| Compound | Symmetry | Case | observed | Theory | Remark | Result |
|---|---|---|---|---|---|---|
| ZrAu3(1 0 0) | Pmmn | 4.8 Å thick layer | - | hybrid DFT (HSE06) | doubtful | mean density of states in a window of roughly ±0.2 eV centred on E_F 0.539 states/eV per atom |
| NaAu3TiTe4 | P-43m | tellurium-site arsenic (As(Te)), substituted fraction x = 1/16 | - | DFT (PBEsol) | - | substitution energy E_sub 0.63 eV |
| La2ZnTiO6 | P21/c | - | band gap = 3.9 eV (powder, diffuse reflectance) | DFT (r2SCAN) | - | computed minimum direct energy gap 3.402 eV |
| RbLiO | Pnma | - | a = 6.568, b = 3.518, c = 8.888 Å (diffraction, on the paper's own axes) | DFT (PBEsol) | - | a-axis length 6.470 Å; b-axis length 3.491 Å; lattice constant c 8.839 Å; density 3.607 g/cm³; average distance from each atom to its closest neighbor 2.201 Å; minimum distance between any two atoms 1.877 Å |